antifluorite sodium telluride, under uniaxial strain of -3% in the [001] direction; GGA-PBEsol; volume: 31.4 Å³ per atom [measured: unstrained Na2Te (Fm-3m): volume = 32.42 Å³/atom (diffraction)]
half-Heusler LiCdAs [F-43m]; PET-OMat-S (machine-learned potential); volume: 21.3 Å³ per atom